DFT results

r²SCAN run on rhombohedral Al2 In1 O6 Y1 [R3, rhombohedral] finished: effective mass of electrons = 0.39 m₀
LDA run on trigonal ordered ScGe2In0.5Ga0.5Te5 [P3m1, trigonal] (remark: doubtful: it includes the strain energy of another functional's geometry) finished: formation enthalpy = -0.4 eV atom⁻¹
GGA-PBEsol run on CoWP [Pnma], (001) surface, 13.4 Å film finished: work function = 4.4 eV
GFN1-xTB (tight binding) run on cubic C [Fd-3m, cubic] finished: longitudinal sound velocity vl (polycrystalline) = 18.36 km s⁻¹, aggregate shear-wave velocity VS = 11.91 km s⁻¹, Debye temperature from elastic constants = 2195 K [lab value: longitudinal speed of sound 18000 m/s, or 18 km/s (diamond, average value), transverse speed of sound 12.8 km/s (diamond), Debye temperature 2230 K (compiled low-temperature limit)]
GGA-PBE run on monoclinic As1 In3 P1 Sb1 [Cm, monoclinic], substitutional sulfur impurity at the antimony site (S_Sb), doped with 16.7% sulfur finished: calculated E_gap (HOMO-LUMO) = 0.000 eV
GGA-PBE run on HfTiN2 [P4/mmm], (110) surface, 8.8 Å film finished: work function = 2.2 eV
GGA-PBEsol run on tetragonal Ga4 Ti2 Y1 [I4/mmm, tetragonal], substitutional silicon impurity at the gallium site (Si_Ga), 1/16 substitution (remark: doubtful: it includes the strain energy of another functional's geometry) finished: energy of substitution = -0.2 eV
GGA-PBE run on rhombohedral Cu3 In1 O2(0001) surface [R-3m, rhombohedral], thickness t = 9.8 Å finished: avg. NN distance rNN = 1.953 Å, distance between the top and bottom atomic planes of the slab = 7.893 Å, shortest interatomic distance = 1.846 Å
LAK run on rutile (TiO2), (100) slab, thickness t = 13.8 Å (remark: doubtful: it includes the strain energy of another functional's geometry) finished: E_surf = 1.1 J/m^2 [lab value: TiO2 (rutile, P42/mnm): mean surface energy 2.2 J/m² (anhydrous surface)]
GGA-PBEsol run on Sn3PbSe4 [Pm-3m] finished: volume = 27 A^3/atom
LDA run on tetragonal Ge2 La1 Ni2(100) surface [I4/mmm, tetragonal], thickness t = 6.2 Å finished: DOS near EF (about ±0.2 eV) = 0.717 states/eV per atom
SevenNet-0 (machine-learned potential) run on orthorhombic N2 V1 W1 [Imm2, orthorhombic], substitutional niobium impurity at the vanadium site (Nb_V), 1/8 substitution finished: energy of substitution = 0.6 eV